{"compound": "ε-triiron nitride", "method": "PBEsol", "net moment [μB per atom]": 1.4, "measured": "saturation moment per atom = 1.49 μB (ε, 298 K)"}
{"compound": "F₈Sn₂Zr", "space_group": "C2/m", "system": "+1.2% (001) biaxial strain", "method": "HSE06", "calculated band gap [eV]": 5.1}
{"compound": "LiBr (lithium bromide)", "space_group": "P4₂/mnm", "method": "TASK", "calculated smallest direct gap [eV]": 8.345, "measured": "LiBr (NaCl structure, Fm-3m): band gap = 7.95 eV"}
{"compound": "BaIn₃Zn", "space_group": "I4mm", "method": "PBEsol", "remark": "without LO-TO splitting", "top optical phonon [cm⁻¹]": 176}
{"compound": "Mg3TaRh4", "space_group": "R-3m", "method": "PET-MAD-S 1.6 (machine-learned potential)", "volume [Å³ per atom]": 15}
{"compound": "BaGaGeZn₂", "space_group": "I4̄m2", "method": "r²SCAN", "energy of formation [eV per atom]": -0.4}
{"compound": "ordered Al₀.₅Ga₀.₅VO₄", "space_group": "C2/m", "method": "PBEsol", "bulk modulus [GPa]": 108}
{"compound": "CoSiTa₄", "space_group": "I422", "method": "LDA", "remark": "without LO-TO splitting", "top optical phonon [cm⁻¹]": 434}
{"compound": "CaMgO₅Zn₃", "space_group": "Imm2", "method": "SevenNet-l3i5 (machine-learned potential)", "remark": "without LO-TO splitting", "top optical phonon [cm⁻¹]": 558}
{"compound": "CuFePd₂", "space_group": "P4/mmm", "system": "+0.75% strain applied along the [001] axis", "method": "r²SCAN", "lattice constant a [Å]": 2.756, "lattice constant c [Å]": 7.123, "density [g/cm³]": 10.20, "mean distance to the nearest neighbour [Å]": 2.638, "shortest distance from Cu to its first shell of neighbours [Å]": 2.636, "longest distance from Cu to its first shell of neighbours [Å]": 2.756}
{"compound": "Rb2NaInICl3", "space_group": "Pm", "method": "HSE06", "energy of formation [eV per atom]": -1.6}
{"compound": "SiC", "space_group": "Cmmm", "system": "at 9 GPa", "method": "LDA", "volume [Å³ per atom]": 13, "measured": "SiC (R3m) at ambient pressure: volume = 10.33 Å³/atom (diffraction)"}
{"compound": "ordered In₀.₃₇₅Ga₀.₆₂₅P₀.₂₅As₀.₇₅", "space_group": "R3m", "system": "pressurized to 3 GPa", "method": "r²SCAN", "volume [Å³ per atom]": 23}
{"compound": "LuNi2Si2", "space_group": "I4/mmm", "system": "+1% uniaxial strain along [100]", "method": "r²SCAN", "density of states within about 0.2 eV of the Fermi level [states/eV per atom]": 0.564, "energy relative to the unstrained cell [meV/atom]": 0.819, "uniaxial stress, positive in tension [GPa]": 1.978}
{"compound": "CTaV", "space_group": "Cm", "method": "HSE06", "energy of formation [eV per atom]": -0.6}
{"compound": "Cd₄SnTe₅", "space_group": "I4/mmm", "method": "LDA (VWN)", "density of states within about 0.2 eV of the Fermi level [states/eV per atom]": 0.349}